Within DFT (LDA), Ba2ZnN2 (#139) is found to have an atomic volume of 21.2 Å³/atom. Measurements on it find a volume of 22.51 Å³/atom (diffraction).
Within DFT-r2SCAN, Ca2TiSnO6 (P4/mmm) (at 12 GPa) is found to have an a-axis length of 3.874 Å, a lattice parameter c of 7.721 Å, a calculated density of 4.911 g/cm^3, a nearest-neighbor distance averaged over all atoms of 2.063 Å, a shortest Sn–X distance (X in the first shell) of 1.937 Å and a maximum distance from Sn to its first-shell neighbors of 1.993 Å.